Simulation summary

Mg3Pd12Ga (space group P4/mmm) | HISS | D(E) averaged from about 0.4 eV below to about 0.4 eV above EF: 0.549 states/eV per atom
akimotoite (MgSiO3) (space group R-3), tungsten substituting for silicon (W_Si), substitution level 1/8 | PBEsol+SOC | net spin magnetic moment per cell: 1.938 μ_B | maximum spin magnetic moment on a single atom: 1.403 μ_B | highest atom-resolved orbital moment mL in absolute value: 0.643 μ_B
ordered Cd0.25Zn0.75Se (space group Cm) | N12-SX | calculated max. energy gap near EF: 2.127 eV | calculated E_LUMO − E_HOMO: 2.127 eV [measured: Cd0.25Zn0.75Se (alloy, F-43m): band gap = 2.46 eV (film, 15 K, photoluminescence)]
In2S3 (space group Cm), neutral sulfur vacancy defect (Vac_S) (2-fold site), calculated in a cell of 35 atoms | PBEsol | calculated max. energy gap near EF: 1.248 eV | calculated E_LUMO − E_HOMO: 1.248 eV [measured: undoped In2S3 (β, I41/amd): band gap = 2.1 eV (indirect)]
Hf2Cr3Si (space group P63/mmc), La substituting for Hf, 1 in 12 | PBEsol | substitution energy E_sub: 2.44 eV
MnSe2O5 (space group C2/c), neutral manganese vacancy defect (Vac_Mn), calculated in a cell of 32 atoms | r2SCAN+rVV10 | calculated E_LUMO − E_HOMO: 0.550 eV
PdNiGe (space group P4/nmm) | r2SCAN | D(E) averaged from about 0.4 eV below to about 0.4 eV above EF: 0.207 states/eV per atom
ordered In0.625Ga0.375Se (space group Pm) | r2SCAN+D4 (remark: doubtful: it includes the strain energy of another functional's geometry) | ΔHf: -0.65 eV atom⁻¹
LaHCl2 (space group R3m), isolated sheet, layer count 1 | HSE06+D3 | E_vac − E_CBM: 2.46 eV
Sr5Nb2V2O15 (space group P3m1) | PET-OMAD-S (machine-learned potential) | cell volume per atom: 12.3 Å³/atom
CdHg3Zn2S6 (space group P3m1) | WC | calculated max. energy gap near EF: 0.314 eV | calculated E_LUMO − E_HOMO: 0.314 eV
CsRb4CuSb2 (space group R-3m) | SevenNet-0 (machine-learned potential) | elastic stiffness constant C44: 2.13 GPa | highest zone-center phonon frequency of the computed cell: 218.6 1/cm | mixing energy relative to Cs5CuSb2 and Rb5CuSb2 in the R-3m structure: -7.419 meV atom⁻¹ | Poisson's ratio (Voigt–Reuss–Hill average): 0.352 | longitudinal acoustic velocity (polycrystalline average): 2.188 km s⁻¹ | aggregate shear-wave velocity VS: 1.046 km s⁻¹
ZrAg5 (space group P4/mmm), (110) face, 4.1 Å slab | r2SCAN | work function φ: 3.99 eV
Rh5Ni, (110) surface slab, ~8 Å slab cut parallel to the {100} planes of the cubic parent structure | PBEsol | D(E) averaged from about 0.2 eV below to about 0.2 eV above EF: 2.041 states/eV per atom
TiV2WN2 (space group Imm2), (010) face, 8.4 Å slab | r2SCAN+SOC | D(E) averaged from about 0.2 eV below to about 0.2 eV above EF: 0.804 states/eV per atom
MnSi2 (space group I4/mmm), (001) surface, 7.3 Å film | LDA (VWN) | D(E) averaged from about 0.2 eV below to about 0.2 eV above EF: 0.935 states/eV per atom | maximum spin magnetic moment on a single atom: 0.000 μ_B
Co2CuSn4 (space group R-3m) | r2SCAN+rVV10 | ΔHf: 0.04 eV atom⁻¹
Nb4AlSiC2 (space group P-6m2), germanium substituting for silicon (Ge_Si), substitution level 1/4 | HSE06 | substitution energy E_sub: 0.15 eV
MoIr4Rh2Ga (space group P4/mmm) | HSE06 | D(E) averaged from about 0.4 eV below to about 0.4 eV above EF: 0.402 states/eV per atom | Voigt–Reuss–Hill shear modulus: 186.0 GPa | Hill-averaged Young's modulus: 468.0 GPa | elastic stiffness constant C11: 596.0 GPa | elastic stiffness constant C12: 128.5 GPa | elastic stiffness constant C13: 234.7 GPa
ordered Mg3In0.5Al0.5 (space group P4/mmm), tin substituting for magnesium (Sn_Mg) (next to 4 In and 8 Mg), substitution level 1/24 | PET-OMat-S (machine-learned potential) | substitution energy E_sub: -0.14 eV
Cu3NiTe4 (space group P-43m), bromine substituting for tellurium (Br_Te), substitution level 1/16 | HSE06 | D(E) averaged from about 0.4 eV below to about 0.4 eV above EF: 0.457 states/eV per atom
Mg2Cd2Hg4Te7Se (space group I4mm) | PBEsol | cell volume per atom: 26.5 Å³/atom
AuSn3Sb2 (space group I4/mmm) | r2SCAN | cell parameter a: 4.231 Å | cell parameter along the c axis: 18.01 Å
KVCl6 (space group F-43m), (110) surface, 17.0 Å film | HSE06 | calculated minimum direct band gap: 1.982 eV
Ni8ZnSi2 (space group Immm) | HSE06 (remark: doubtful: it includes the strain energy of another functional's geometry) | ΔHf: -0.30 eV atom⁻¹
NbNi7 (space group P-6m2), gold substituting for nickel (Au_Ni) (site 3 of 3), substitution level 1/21 | HSE06 | substitution energy E_sub: 0.32 eV
CaMgP (space group I4/mmm), indium substituting for magnesium (In_Mg), substitution level 1/10 | r2SCAN | substitution energy E_sub: 0.71 eV
Rb2PdI2Br4 (space group I4/mmm), neutral bromine vacancy defect (Vac_Br), calculated in a cell of 36 atoms | B1WC | calculated max. energy gap near EF: 1.204 eV | calculated E_LUMO − E_HOMO: 1.204 eV | net spin magnetic moment per cell: 1 μ_B | maximum spin magnetic moment on a single atom: 0.442 μ_B
Cd3Zn4Te7 (space group P1), In substituting for Cd (site 2 of 3), 1 in 6 | BLYP | calculated max. energy gap near EF: 0.586 eV | calculated E_LUMO − E_HOMO: 0.000 eV
AlB5N6 (space group C2), (100) face, 11.9 Å slab | HISS (remark: doubtful: it includes the strain energy of another functional's geometry) | surface energy: 2.43 J/m2
Sr2CoCuP2 (space group P-6m2), (11-20) face, 7.8 Å slab | MS1 | E_vac − E_CBM: 2.45 eV
CrRh8, (100) film, about 8 Å thick ({110} on the underlying cubic axes), with Ir for the outermost Rh | PBEsol | nearest-neighbor distance averaged over all atoms: 2.558 Å | height difference Δz between the highest and lowest atoms: 6.466 Å | substituent–host NN distance in the slab: 2.515 Å